DFT results

## LiUN2 (I41/amd)
DFT-r2SCAN results
volume: 13.4 Å³ per atom
observed: volume 13.31 Å³/atom (diffraction)

## Cs2PdPt2S4 (Fmmm)
r2SCAN+rVV10 results
volume: 26.1 Å³ per atom